compound & symmetry & case & experimental value & method & remark & result \\
\hline
Si4GeC3 & P-43m & - & - & PET-OMat-S (machine-learned potential) & - & heat of formation 0.19 eV per atom \\
SnSi2S6 & C2 & - & - & MACE-MPA-0+D3(BJ) (machine-learned potential) & without LO-TO splitting & maximum zone-center phonon frequency (no LO-TO splitting) 471 cm^-1 \\
HfGeO4 & I-4m2 & at 6 GPa & - & PBE0 & - & calculated E$_{gap}$ 5.67 eV \\
In4 N1 P3 & #160 & - & - & PET-MAD-S 1.6 (machine-learned potential) & - & average volume per atom 23.0 Å³ per atom \\
spinel MnCr$_2$S$_4$ & - & - & ordered moment = 4.7 μB (powder, for Mn, 4.2 K, neutron diffraction) & LAK & not the ground state & largest atomic spin magnetic moment 4.359 μ_B \\
Ni1 Rb2 Te2 & #71 & +2% uniaxial strain along [010] & - & PBE & without LO-TO splitting & maximum zone-center phonon frequency (no LO-TO splitting) 228 cm^-1 \\
cubic Li3Bi & Fm-3m & -0.75% uniaxial strain along [111] & unstrained Li3Bi (Fm-3m): band gap = 0.7 eV (thermal gap) & PBEsol0 & - & calculated E$_{gap}$ 1.35 eV \\
rock-salt LaAs & Fm-3m & +4.5% biaxial strain in the (001) plane, other dimensions held & - & PBE+SOC & doubtful & density of electronic states g(E) within roughly 0.2 eV on either side of the Fermi level 0.069 states/eV per atom \\
Ga1 I1 Mg1 Se2 & #10 & - & - & PET-OMat-S+D3(BJ) (machine-learned potential) & without LO-TO splitting & maximum zone-center phonon frequency (no LO-TO splitting) 294 cm^-1 \\
AlN & P63/mmc & - & - & LDA & - & frequency of the lowest Γ-point optical mode (negative values denote imaginary frequencies) -59.37 cm^-1 \\
O8 Ti3 V1 & #12 & -0.75% biaxial strain in the (100) plane & - & PBEsol & doubtful & density of electronic states g(E) within roughly 0.4 eV on either side of the Fermi level 0.285 states/eV per atom; spin polarization ratio near the Fermi energy 81.60 % \\
WMoSe4 & P-6m2 & - & - & LDA & without LO-TO splitting & maximum zone-center phonon frequency (no LO-TO splitting) 356 cm^-1 \\